r²SCAN predicts that Ir₅CrMo₂ (space group Amm2, no. 38) has a mass per unit volume of 17.55 g/cc, an energy relative to competing phases of 47 meV per atom, a cohesive energy of 6.58 eV/atom and a DOS at EF of 0.63 per eV per atom.

Meep, on r2SCAN+D4 predicts that As8S3 (space group R-3m) (gap: HSE06) has a mask's best-focus shift between two pitches of 13.9 nm and an image contrast of the mask's dense lines of 92.2 %.

an optimally tuned hybrid with spin-orbit coupling predicts that delafossite copper scandium oxide (space group R-3m, no. 166) has a calculated energy band gap of 4.06 eV. Experimentally, it has an optical gap of 3.88 eV (3-layer polytype, powder, UV-vis absorption spectra).

HSE predicts that GaMg₂AgTe₄ (space group I-42m, no. 121) has a calculated Eg^dir of 2.18 eV and a calculated electronic band gap Eg with SOC included of 1.94 eV.

isotropic Eliashberg theory in r2SCAN gives IrNiSi (space group F-43m, no. 216) a superconducting transition temperature from isotropic Eliashberg theory of 0.0 K.

phonons at Γ and the response to a field (r2SCAN+rVV10) gives tungsten sulfoselenide (WSeS) (space group P-3m1, no. 164) a zero-frequency dielectric constant ε(0) given to AMSET of 11.3 and an effective polar optical phonon energy of 30 meV.

r2SCAN+rVV10 predicts that In₂CuAsS₂ (space group Cm, no. 8) has a shear modulus of 26 GPa and a Young's modulus of 70 GPa.

r2SCAN+rVV10 gives the (010) surface of Ba5Sb2O2 (space group Ima2) a specific surface energy of 0.58 J/m².

Boltzmann equation in r2SCAN gives diamond-cubic germanium (space group Fd-3m, no. 227) a coherence fraction κC/(κP + κC) at room temperature from r2SCAN BTE calculations of 0.51 %, a ratio of maximum to minimum directional lattice thermal conductivity at room temperature from the Boltzmann transport equation with the r2SCAN functional of 1.00, a κ_lat along the lowest-conductivity axis (T = 300 K, BTE, r²SCAN) of 62.24 W/(m K), an average phonon broadening relative to mode frequency at room temperature from the BTE with the r2SCAN functional of 0.42 % and an isotropic average of the lattice thermal conductivity at room temperature at the r2SCAN level of 62.2 W/(m K). In experiments on it, the thermal conductivity is 0.6 W/(cm K), or 60 W/(m K) (diamond).

r2SCAN+U predicts that α-sodium manganese dioxide has a net spin moment of 0.00 μ_B/atom.

r²SCAN gives a (2 0 -1)-oriented surface of ordered Hf₁.₅Zr₀.₅N (space group C2/m, no. 12) a specific surface energy of 2.25 J/m².

r²SCAN gives a (1 0 0)-oriented surface of bcc tantalum metal a work function φ of 3.77 eV. As measured, it has a work function of 4.1 eV (single crystal, (100) face, value recommended in a review of measurements).